Comparing methods with experiment: Young's modulus

### YAG (Y3Al5O12)
| source | value | notes |
|---|---|---|
| lab | 284 GPa | ceramic |
| lab | 300 GPa | ceramic |
| hybrid DFT (HSE06) | 282 GPa | calculated |
| DFT (r2SCAN) | 283 GPa | calculated |
| DFT (PBE) | 255 GPa | calculated |
| PBE0 | 283 GPa | calculated |
| DFT (LDA) | 282 GPa | calculated |

### α-LiIO3
| source | value | notes |
|---|---|---|
| lab | 55 GPa | - |
| DFT (r2SCAN) | 59 GPa | calculated |
| DFT (PBEsol) | 66.16 GPa | calculated |
| PET-OMAD-S (machine-learned potential) | 72.01 GPa | calculated |
| r²SCAN+U | 59 GPa | calculated |

### orthorhombic LaFeO3 (Pnma)
| source | value | notes |
|---|---|---|
| lab | 213 GPa | ceramic |
| r²SCAN+U | 219 GPa | calculated |
| r²SCAN+U+rVV10 | 223 GPa | calculated |
| DFT (r2SCAN) | 211 GPa | calculated |

### fluorite CaF2
| source | value | notes |
|---|---|---|
| lab | 110 GPa | 295.5 K, Hill average of single-crystal constants |
| lab | 101 GPa | single crystal, one of two crystal directions |
| lab | 96 GPa | - |
| lab | 108 GPa | cubic, polycrystal, 293 K |
| PBE0 | 108 GPa | calculated |
| hybrid DFT (HSE06) | 107 GPa | calculated |
| DFT (LDA) | 123 GPa | calculated |
| DFT (r2SCAN) | 114 GPa | calculated |
| DFT (PBEsol) | 108.9 GPa | calculated |

### Mo (Im-3m)
| source | value | notes |
|---|---|---|
| lab | 324 GPa | bcc |
| lab | 343 GPa | 298 K, wire |
| lab | 325 GPa | bcc |
| DFT (PBEsol) | 329.8 GPa | calculated |
| DFT (r2SCAN) | 329.4 GPa | calculated |
| hybrid DFT (HSE06) | 370.1 GPa | calculated |
| DFT (LDA) | 337 GPa | calculated |
| DFT (PBE) | 310 GPa | calculated |

### AuCu3-type LaSn3
| source | value | notes |
|---|---|---|
| lab | 64 GPa | nanoindentation |
| DFT (PBEsol) | 83.99 GPa | calculated |
| DFT (LDA) | 89.12 GPa | calculated |
| PET-OMat-S (machine-learned potential) | 76.54 GPa | calculated |
| DFT (r2SCAN) | 73 GPa | calculated |
| PET-MAD-S 1.6 (machine-learned potential) | 54.06 GPa | calculated |

### Li (Im-3m)
| source | value | notes |
|---|---|---|
| lab | 11.47 GPa | bcc, 83 K |
| BEEF-vdW | 13.6 GPa | calculated |
| DFT (PBEsol) | 11.36 GPa | calculated |
| DFT (LDA) | 11.65 GPa | calculated |
| DFT (r2SCAN) | 11.65 GPa | calculated |
| MEAM (force field) | 25.18 GPa | calculated |

### wurtzite ZnS (P63mc)
| source | value | notes |
|---|---|---|
| lab | 87.3 GPa | single crystal |
| hybrid DFT (HSE06) | 88.74 GPa | calculated |
| DFT (r2SCAN) | 92 GPa | calculated |
| DFT (PBEsol) | 88.96 GPa | calculated |
| DFT (LDA) | 96.35 GPa | calculated |
| DFT (PBE) | 84.31 GPa | calculated |